Simulation summary

Ruddlesden-Popper Ba2ZrO4 (I4/mmm) | PET-MAD-S 1.6 (machine-learned potential) | V/N 16.9 Å³/atom; vs experiment: volume = 17.16 Å³/atom (diffraction)
Ti2N2Te (P-3m1) | HSE06 | V/N 14.0 Å³/atom
Cu2TlSe2 (I4/mmm) | LDA | D(E) averaged from about 0.2 eV below to about 0.2 eV above E_F 0.462 states/eV per atom
Ca2Ir2Al (Immm), +1.5% uniaxial strain parallel to [001] | MACE-MPA-0 (machine-learned potential) | V/N 20.9 Å³/atom
Li2NbVSe4 (P-6m2) | r2SCAN-L | theoretical lowest direct bandgap 0.507 eV
BaSrAgCuO4 (Pmmm) | r2SCAN | D(E) averaged from about 0.2 eV below to about 0.2 eV above E_F 0.158 states/eV per atom
ordered IrAl0.5Ga0.5 (Fm-3m) | RPA@r2SCAN (remark: doubtful: it includes the strain energy of another functional's geometry) | ΔE_f -0.70 eV per atom
MnCr2Co5 (Cmmm) | r2SCAN+rVV10 | ΔE_f 0.30 eV per atom
ordered Sn1.5Si1.5N4 (C2), +1% uniaxial strain parallel to [001] | evGW0@r2SCAN | theoretical energy gap 2.96 eV
CoAlCl6 (C2/m) | SCAN+rVV10 (remark: doubtful: it includes the strain energy of another functional's geometry) | E − E(C2 ordering) 0.302 meV per atom
C6H12S2 (P-1), at p = 1.5 GPa | GW (G₀W₀@HSE06) | theoretical energy gap 5.04 eV
TaPt2S4Te2 (C2/m) | r2SCAN | V/N 23.8 Å³/atom
D022 NbPd3 (I4/mmm), (110)-plane biaxial strain: +1.5% | r2SCAN | strain along the (110) plane normal -1.125 %
Ta2NbAl5 (I4/mmm) | PBEsol | K_0 147 GPa
Ti2Cu3 (P4/nmm), +3.6% biaxial strain in (001), no Poisson relaxation | r2SCAN | D(E) averaged from about 0.2 eV below to about 0.2 eV above E_F 0.363 states/eV per atom | near-E_F spin polarization -3.21 % | largest local magnetic moment (spin contribution) 0.354 μB | mean in-plane normal stress in the tension-positive convention 10.06 GPa
In2ScB2N5 (Cm), keeping the In2AlB2N5 lattice | PBEsol (remark: doubtful) | direction-averaged hole mass m_h (harmonic mean) 1.053 m₀
ordered PbSe0.5Te0.5, two-dimensional (2D) nanosheet | sX-LDA (remark: doubtful) | VBM depth below vacuum 4.74 eV
Pb2YNbO6 (C2/m), (001)-plane biaxial strain: +2.4% | HSE06 | longest Y bond length in the first coordination shell 2.275 Å | strain along the (001) plane normal -2.736 %
BaV4O6 (P4/mmm) | SCAN+rVV10 | V/N 10.8 Å³/atom
TlCu3Se2 (C2/m), +3% biaxial strain in (001), no Poisson relaxation | r2SCAN50 | theoretical lowest direct bandgap 3.416 eV | elastic strain energy 10.19 meV per atom | mean in-plane normal stress in the tension-positive convention 2.484 GPa
SiPtGe (Pnma) | r2SCAN-L | D(E) averaged from about 0.4 eV below to about 0.4 eV above E_F 0.418 states/eV per atom
BaCr2O5 (Pmmn), +4.5% uniaxial strain along [001], other dimensions held | HSE06 | theoretical lowest direct bandgap 2.845 eV | tension-positive uniaxial stress 3.135 GPa
Nb7Cr (I4/mmm) | HSE12s | D(E) averaged from about 0.2 eV below to about 0.2 eV above E_F 1.110 states/eV per atom
Co2PdSiO4 (Fmm2) | r2SCAN+rVV10 | theoretical energy gap 0.41 eV
Co2Pt (Cmcm), spiral order, spins rotating in 90° steps | WC | largest local magnetic moment (spin contribution) 1.580 μB | total energy relative to the calculation initialised with parallel magnetic moments 172.1 meV per Co atom
CuAg5 (Cmmm) | PET-OMat-S (machine-learned potential) | K_0 92 GPa
InGaCuO4 (R3m) | LDA | magnetization M 0.15 Bohr magnetons per atom
Cs2K4I5Br (Amm2) | HSE06 | V/N 49.8 Å³/atom
In2Ga5P7 (R3m) | PET-OMat-S+D3(BJ) (machine-learned potential) (remark: without LO-TO splitting) | highest optical phonon frequency at Γ 380 1/cm
Co3Pt8 (C2/m) | SevenNet-l3i5 (machine-learned potential) | softest optical mode frequency at q = 0 (negative if unstable) 59.71 1/cm
Na2BeSnP2 (P3m1) | SevenNet-l3i5 (machine-learned potential) | single-crystal elastic constant C44 8.99 GPa | Hill-averaged Poisson ratio 0.299
Rh8Co (I4/mmm), at p = 4 GPa | r2SCAN (remark: doubtful: two programs disagree under PBEsol) | largest local magnetic moment (spin contribution) 2.061 μB